## tetragonal Ag₂MnSnS₄ in I4̄2m
r²SCAN results
cell volume per atom: 23.6 Å3/atom

## orthorhombic Tl₂CuBrCl₃ in Cmmm
r2SCAN+U+rVV10 results
cell volume per atom: 25.5 Å3/atom

## rhombohedral Li₃WF₇ in R3m
r2SCAN+U results
cell volume per atom: 11.8 Å3/atom

## FrFeF3 in C2/m
r2SCAN+U results
cell volume per atom: 17.8 Å3/atom

## Fe2As3 in R-3c
r²SCAN results
cell volume per atom: 15.9 Å3/atom

## hexagonal CePt₂B in P6₂22
r²SCAN results
cell volume per atom: 17.3 Å3/atom
lab value: volume 17.15 Å³/atom (diffraction)

## Ra2EuBiO6 in C2/m
r²SCAN results
cell volume per atom: 16.8 Å3/atom

## monoclinic Sr₃In₃Ga in C2/m
r²SCAN results
cell volume per atom: 32.0 Å3/atom

## Rh4Ir3Cu in C2/m
r²SCAN results
cell volume per atom: 13.7 Å3/atom

## tetragonal TiAlGe in P4/nmm
r²SCAN results
cell volume per atom: 16.6 Å3/atom

## tetragonal MgNiN in P4/mmm
r²SCAN results
cell volume per atom: 11.5 Å3/atom

## hexagonal Zr₅Ge₃B in P6₃/mcm
r²SCAN results
cell volume per atom: 18.0 Å3/atom